DFT results

According to PET-MAD-S 1.6 (machine-learned potential), BaGa2Ge2 in Cmcm has a bulk elastic modulus of 52 GPa.
At the PBEsol level, a neutral Zn-site vacancy (V_Zn) (site 1 of 3) in 6H-ZnS in #186 (36-atom cell, Zn-rich growth conditions) (remark: doubtful) shows a defect formation enthalpy ΔHf of 4.10 eV.
At the r2SCAN level, CuPtSb in #216 shows a calculated bandgap of 0.00 eV.
According to AM05, Y2BiO2 in I4/mmm has a D(E) averaged from about 0.4 eV below to about 0.4 eV above EF of 0.123 states/eV per atom.
At the MACE-MPA-0 (machine-learned potential) level, Ga substituting for Pb in PbRu2ZrO6 in R3 (1 in 4) shows a substitution energy E_sub of -1.04 eV.
According to r2SCAN, SrCuGe in #109 has an average volume per atom of 22.9 A^3/atom.
At the r²SCAN+SOC level, Bi on the Sn site (Bi_Sn) in SnSb11 in #156 (1 in every 4 substituted) (remark: doubtful: it includes the strain energy of another functional's geometry) shows a substitution energy E_sub of -0.03 eV.
According to r²SCAN+D3(BJ), Bi substituting for Re (next to 4 S and 2 Se) in MoReS3Se in Pmm2 (1 in 4) has a lattice parameter a of 3.343 Å, a unit-cell edge length b of 12.31 Å, a c lattice constant of 5.670 Å, a mean distance between the dopant and its 6 nearest neighbours of 2.662 Å and a change in average atomic volume of 6.402 %.
According to HSE06, S on the O site (S_O) (4-fold site) in hexagonal InGaO3 in #194 (1 in every 18 substituted) has a calculated widest gap in the density of states around EF of 2.716 eV and a calculated E_gap (HOMO-LUMO) of 2.716 eV. Measurements on undoped InGaO3 (β-Ga2O3 type, C2/m) find a band gap of 3.3 eV (approximate).
At the HSEsol level, a (10-10) film of CsBr (about 13 Å thick, with K for the outermost Cs) shows a calculated direct gap Eg,dir of 5.038 eV.
According to r2SCAN, In5N2PAs2 in #44 has a formation energy of -0.13 eV atom⁻¹.
At the HSE06 level, the (111) surface of La3Sb in Pm-3m (8.5 Å film) shows a D(E) averaged from about 0.2 eV below to about 0.2 eV above EF of 1.133 states/eV per atom.
According to r²SCAN+D3(BJ)-ATM, a neutral H vacancy in Ba4N2HBr in R-3m (32-atom cell) has a net magnetic moment of the simulation cell (spin only) of 1 μ_B and a maximum spin magnetic moment on a single atom of 0.045 μ_B.
According to MACE-MPA-0 (machine-learned potential), a (010)-oriented surface of CoPt2Ni3 in #8 (slab thickness = 3.9 Å) has a specific surface energy of 2.06 J m⁻².
According to PBEsol, YCo3NiSn6 in #8 has a formation energy of -0.34 eV atom⁻¹.
According to PBEsol, BaSn3 in #194 has an average volume per atom of 30.5 A^3/atom. In the lab, it shows a volume of 30.93 Å³/atom (120 K, diffraction).
According to LAK, a (010)-oriented surface of TeO2 in #46 (slab thickness = 13.1 Å) has an E_vac − E_VBM of 7.10 eV.
At the HSE06 level, the (111) surface of Y2Ni6B in Fm-3m (4.5 Å film) shows a calculated bandgap of 0.00 eV.
According to r2SCAN, a (001)-oriented surface of CdTe in #61 (slab thickness = 8.0 Å) has a specific surface energy of 0.26 J m⁻².
At the r2SCAN level, Ti on the Sc site (Ti_Sc) (site 2 of 3) in Sc5Ir3 in #2 (1 in every 20 substituted) shows a lattice parameter a of 5.816 Å, a unit-cell edge length b of 7.458 Å, a c lattice constant of 7.852 Å, a mean distance between the dopant and its 5 nearest neighbours of 2.656 Å and a change in average atomic volume of -1.106 %.
At the r²SCAN+D3(BJ) level, InGeS3 in #12 shows a formation energy of -0.56 eV atom⁻¹.
According to PET-OMat-S (machine-learned potential), Si on the vanadium site (Si_V) in A15 V3Pd in #223 (1 in every 24 substituted) has a substitution energy E_sub of -0.75 eV.
At the PBEsol level, a neutral Pt-on-Ge antisite (Pt_Ge) (4-fold site) in La2Pt4AlGe3 in #115 (30 atoms/cell) shows a D(E) averaged from about 0.4 eV below to about 0.4 eV above EF of 0.572 states/eV per atom.
At the PBEsol level, a two-dimensional (2D) nanosheet of HfTiS2Se2 in #6 (1 layer thick) shows a conduction band minimum below the vacuum level of 5.46 eV.
According to LDA, the (110) surface of CaZn2Al2 in P4/nmm (4.1 Å film) (remark: doubtful: it includes the strain energy of another functional's geometry) has a specific surface energy of 1.12 J m⁻².
According to HSE06, P on the C site (P_C) (next to 2 Ta and 4 Ti) in Ti2TaNbC4 in #47 (1 in every 16 substituted) has a substitution energy E_sub of 1.44 eV.
At the MS-B86bl level, SrScAs in #129 (remark: doubtful: it includes the strain energy of another functional's geometry) shows a formation energy of -0.91 eV atom⁻¹.
According to HSE06, a (11-20)-oriented surface of MgZn3Se3Te in #160 (slab thickness = 10.3 Å) has a calculated direct gap Eg,dir of 2.617 eV.
At the r2SCAN level, the (110) surface of ScInMnSe3 in Cmcm (7.4 Å film) (remark: not the ground state) shows a net magnetic moment μ of 0.83 μ_B/atom.
At the PBEsol level, FeCoPt6Cu8 in #2 shows an average volume per atom of 12.9 A^3/atom.
At the r2SCAN level, a neutral In-on-Rh antisite (site 1 of 3) in Ca2Rh4InGa3 in P-4m2 (30-atom cell) shows a D(E) averaged from about 0.4 eV below to about 0.4 eV above EF of 0.427 states/eV per atom.
At the HSE06 level, the (100) surface of PdAuAgIn in I-4m2 (6.2 Å film) (remark: doubtful: it includes the strain energy of another functional's geometry) shows a specific surface energy of 0.95 J m⁻².